When Ca3Co2O6 (R-3c) is measured, the ordered moment is 5.25 μB (trigonal, single crystal, for Co, magnetometry).
Q: What does GGA-PBEsol give for rhombohedral Ca3Co2O6 (R-3c)?
A: The density of states within about 0.4 eV of the Fermi level is 0.465 states/eV per atom, the spin polarisation near the Fermi level is -65.27 % and the largest spin moment on one atom is 2.708 μB.

Q: What does HSE give for a neutral N monovacancy (VN) (site 6 of 6) in trigonal HfZr4TiN6 (P3m1) (supercell size: 36 atoms)?
A: The density of states within about 0.4 eV of the Fermi level is 0.296 states/eV per atom.

Task: estimate the HISS result for Cr3Si-type Ti3Pt.
Answer: density of states within about 0.4 eV of the Fermi level 0.807 states/eV per atom

Task: estimate the GGA-PBEsol result for rock-salt AlP (Fm-3m) (remark: doubtful).
Answer: density of states within about 0.4 eV of the Fermi level 0.302 states/eV per atom